r2SCAN meta-GGA run on Gd3YO6(21-34) in R-3, no. 148 finished: E_vac − E_VBM = 4.53 eV
r²SCAN+U run on AlWO4 in C2/m, (20-1) surface finished: E_vac − E_VBM = 6.08 eV
r2SCAN meta-GGA run on Li4Cu2SbP(100) in Pmn2_1, no. 31 finished: E_vac − E_VBM = 3.82 eV
r2SCAN meta-GGA run on SrLa2O4(001) in Pnma, no. 62 finished: E_vac − E_VBM = 5.32 eV
r²SCAN+rVV10 run on K3TaTe4(100) in I-43m, no. 217 finished: E_vac − E_VBM = 5.28 eV
r2SCAN meta-GGA run on brannerite-type MgV2O6 in C2/m, (001) surface finished: E_vac − E_VBM = 7.42 eV
r2SCAN meta-GGA run on KAcSiO4(210) in Pnma, no. 62 finished: E_vac − E_VBM = 5.84 eV
r2SCAN meta-GGA run on Rb3Ca2SbO6 in C2/m, (10-1) surface finished: E_vac − E_VBM = 3.44 eV
r2SCAN meta-GGA run on BaSi2O5(10-10) in P3_121, no. 152 finished: E_vac − E_VBM = 6.03 eV
r2SCAN meta-GGA run on WMoS4 in Pnma, (001) surface finished: E_vac − E_VBM = 5.59 eV
r²SCAN+rVV10 run on Sr3AlN3 in Cmce, (100) surface finished: E_vac − E_VBM = 1.83 eV
r2SCAN meta-GGA run on Cu2SiO3 in C2/c, (100) surface finished: E_vac − E_VBM = 5.19 eV
r2SCAN meta-GGA run on NaInO2 in R-3m, (10-14) surface finished: E_vac − E_VBM = 5.27 eV
r²SCAN+rVV10 run on Mn6Ti8O25(100) in Pm-3m, no. 221 finished: E_vac − E_VBM = 8.58 eV
r²SCAN+rVV10 run on RuOsTe4(110) in P2/m, no. 10 finished: E_vac − E_VBM = 4.82 eV
r²SCAN+rVV10 run on CsNdSe2(0001) in P6_3/mmc, no. 194 (remark: 4f levels left out) finished: E_vac − E_VBM = 2.06 eV
r2SCAN meta-GGA run on TaSbO5(010) in Cc, no. 9 finished: E_vac − E_VBM = 7.45 eV
r2SCAN meta-GGA run on Ba3AgWO6F(001) in P2_1, no. 4 finished: E_vac − E_VBM = 3.28 eV
r2SCAN meta-GGA run on Tl2Ge2O7(001) in C2/m, no. 12 finished: E_vac − E_VBM = 7.16 eV
r2SCAN meta-GGA run on La3BiO3(100) in P4_2/mnm, no. 136 finished: E_vac − E_VBM = 2.09 eV
r²SCAN+rVV10 run on Tl2WO4(001) in P-1, no. 2 finished: E_vac − E_VBM = 6.48 eV
r²SCAN+rVV10 run on KNa5As2(010) in Immm, no. 71 finished: E_vac − E_VBM = 2.65 eV
r2SCAN meta-GGA run on LiPr2TaO6 in P21/c, (10-1) surface (remark: 4f levels left out) finished: E_vac − E_VBM = 5.68 eV
r2SCAN meta-GGA run on Th5N4H8 in R-3m, (0001) surface finished: E_vac − E_VBM = 3.04 eV
r2SCAN meta-GGA run on cubic pyrochlore AgSbO3(110) finished: E_vac − E_VBM = 5.57 eV
r2SCAN meta-GGA run on MgPdTeO6(0001) in P-31c, no. 163 finished: E_vac − E_VBM = 8.34 eV
r2SCAN meta-GGA run on OsTeSe(100) in P2_13, no. 198 finished: E_vac − E_VBM = 4.93 eV
r²SCAN+U+rVV10 run on In2W2O7 in P21/c, (010) surface finished: E_vac − E_VBM = 4.91 eV
r²SCAN+rVV10 run on PbVO3(OH) in Pc, no. 7, (010) face finished: E_vac − E_VBM = 5.47 eV
r2SCAN meta-GGA run on FeAs2(010) in Pnnm, no. 58, spin polarisation off finished: E_vac − E_VBM = 5.16 eV
r²SCAN+D4 run on LiZnSiO3(OH) in P2_1, no. 4, (001) face finished: E_vac − E_VBM = 7.74 eV
r²SCAN+rVV10 run on π-SnSe(110) finished: E_vac − E_VBM = 5.02 eV; vs lab value: SnSe (orthorhombic (GeS-type, Pnma)): ionisation energy = 4.92 eV ((100) face, XPS secondary cut-off)